Simulation summary

Task: estimate the r²SCAN result for neutral Cr_Pt in AlPt2Cr (P4/mmm) (32-atom supercell) (remark: doubtful: the run may have ended in a false, metastable or unconverged electronic or spin state).
Answer: mean density of states in a window of roughly ±0.4 eV centred on EF 0.494 states/eV per atom, near-EF spin polarization 37.07 % and net spin magnetisation per cell 33.83 Bohr magnetons

Q: What does HSE06 give for the Ni4ScAs2 (001) surface (P4_2/mnm) (slab thickness = 5.6 Å)?
A: The mean density of states in a window of roughly ±0.2 eV centred on EF is 0.548 states/eV per atom.

Q: What does HSE06 give for a neutral Cr vacancy in K2Cr2O7 (C2/c) (44-atom cell, from the pure elements) (remark: doubtful)?
A: The ΔEf is 13.61 eV.

Task: estimate the HSE06 result for neutral Te_Se (site 3 of 5) in ZnCd7Se5Te3 (P3m1) (48 atoms per supercell, pure elements as reference).
Answer: ΔEf 0.37 eV

Q: What does PBEsol give for AlAuCaSr (Amm2)?
A: The E_form is -0.46 eV atom⁻¹.

Q: What does r²SCAN give for PoO2 (polonium dioxide) (Fm-3m)?
A: The average volume per atom is 13.5 Å^3/atom.
Measurements on it find a volume of 14.93 Å³/atom (diffraction).

Q: What does HSEsol give for Au_Si in Nb3Si2 (P4/mbm) (substituted fraction x = 1/12)?
A: The mean density of states in a window of roughly ±0.4 eV centred on EF is 0.381 states/eV per atom.

Task: estimate the r²SCAN result for the InKO2 (11-20) surface (P6_3/mmc) (slab thickness = 5.0 Å).
Answer: valence band maximum below the vacuum level 4.49 eV

Q: What does HSE06 give for LuLiRb2Cl6 (Fm-3m)?
A: The computed widest DOS gap near the Fermi level EF is 6.752 eV and the computed E_gap (HOMO-LUMO) is 6.752 eV.

Q: What does PBEsol give for Hf substituting for Nb (site 1 of 3) in TiNb7 (I4/mmm) (1 in 28)?
A: The mean density of states in a window of roughly ±0.4 eV centred on EF is 1.491 states/eV per atom.

Q: What does HSE06 give for ordered Ga0.75Al0.25N (Fmm2)?
A: The length of lattice vector a is 6.314 Å, the lattice parameter b is 12.63 Å and the c-axis length is 8.925 Å.

Q: What does HSEsol give for Ni3PtCo (R3m)?
A: The mean density of states in a window of roughly ±0.2 eV centred on EF is 0.334 states/eV per atom, the near-EF spin polarization is -35.47 % and the maximum site-projected spin moment is 2.011 Bohr magnetons.

Q: What does r²SCAN give for La_Ba in In4AuPd3Ba2 (C222) (substituted fraction x = 1/6)?
A: The mean density of states in a window of roughly ±0.4 eV centred on EF is 0.562 states/eV per atom.

Task: estimate the HSE06 result for Hg4Mg2S2TeSe3 (P1).
Answer: average volume per atom 28.1 Å^3/atom

Task: estimate the PBEsol result for the PbFCl-type NdSF (100) surface (slab thickness = 9.7 Å).
Answer: maximum site-projected spin moment 2.983 Bohr magnetons

Task: estimate the r²SCAN result for GaSn12Ge17C6 (Cm).
Answer: mean density of states in a window of roughly ±0.4 eV centred on EF 0.089 states/eV per atom

Q: What does GAM give for the Al2RhRu2Nb (110) surface (P4mm) (slab thickness = 4.3 Å) (remark: doubtful: it includes the strain energy of another functional's geometry)?
A: The surface energy γ is 2.53 J/m².

Q: What does PBEsol give for the Al3Fe4Mn (110) surface (P4/mmm) (slab thickness = 6.0 Å)?
A: The work function is 4.84 eV.

Q: What does HSE06 give for the (11-20) surface of Cu2SnP2 (P-3m1) (7.6 Å film)?
A: The work function is 4.66 eV.

Q: What does LDA give for W5Nb2C7 (P-6m2)?
A: The mean density of states in a window of roughly ±0.4 eV centred on EF is 0.347 states/eV per atom.

Q: What does rev-vdW-DF2 give for BiCu2Pd9 (P4/mmm)?
A: The mean density of states in a window of roughly ±0.4 eV centred on EF is 0.850 states/eV per atom.

Q: What does HISS give for neutral Al_As (site 6 of 7) in Al5Ga3As7Sb (Cm) (32-atom supercell) (remark: doubtful)?
A: The computed widest DOS gap near the Fermi level EF is 0.448 eV and the net spin magnetisation per cell is 2 Bohr magnetons.

Task: estimate the HSE03 result for the NiY2As2 (11-20) surface (P6_3/mmc) (slab thickness = 6.1 Å).
Answer: computed band gap 0.37 eV

Task: estimate the HSE06 result for Ni substituting for As (site 1 of 2) in Sc4As3Te (P63/mmc) (1 in 18).
Answer: mean density of states in a window of roughly ±0.4 eV centred on EF 0.300 states/eV per atom

Task: estimate the TM result for the Mo8V (110) surface (I4/mmm) (slab thickness = 13.2 Å).
Answer: mean density of states in a window of roughly ±0.2 eV centred on EF 0.721 states/eV per atom

Q: What does PBEsol give for Cd_Ga (site 1 of 2) in GaSr3Sb3 (P2_1/c) (substituted fraction x = 1/8)?
A: The computed widest DOS gap near the Fermi level EF is 0.221 eV and the computed E_gap (HOMO-LUMO) is 0.000 eV.

Task: estimate the r²SCAN result for neutral V_Zn (site 1 of 8) in ordered ZnS0.125Se0.875 (P3m1) (48-atom supercell) (remark: doubtful: the moment doesn't fit the electron count, so bands are partly filled on this k-mesh).
Answer: computed widest DOS gap near the Fermi level EF 1.673 eV and computed E_gap (HOMO-LUMO) 0.000 eV

Task: estimate the r2SCAN+D3(BJ) result for As_S (next to 3 W) in WTaS2Se2 (R3m) (12.5% As doping).
Answer: length of lattice vector a 3.330 Å, c-axis length 37.48 Å, ⟨dNN⟩ (dopant site, 3-fold coordination) 2.531 Å and relative change in volume per atom 0.579 %

Task: estimate the HSE06 result for Sb_Bi (next to 4 Bi and 4 La) in Bi2GaLa (P6/mmm) (substituted fraction x = 1/24).
Answer: substitution energy E_sub -0.14 eV

Task: estimate the TASK result for delafossite silver indium oxide (R-3m).
Answer: computed widest DOS gap near the Fermi level EF 1.422 eV and computed E_gap (HOMO-LUMO) 1.422 eV
Experimentally, it has an optical gap of 2.1 eV (from a Tauc plot, at an unstated temperature, by diffuse reflectance, on a powder).

Task: estimate the optB88-vdW result for Si_C (site 6 of 7) in VNb2Ta4C7 (R3m) (14.3% Si doping).
Answer: mean density of states in a window of roughly ±0.4 eV centred on EF 0.461 states/eV per atom

Q: What does rVV10 give for a (100) film of Ga3Pt2Mg4 (thickness t ≈ 14 Å (ordered-cell indices), In substitution at the outermost Mg sites)?
A: The mean density of states in a window of roughly ±0.2 eV centred on EF is 0.283 states/eV per atom.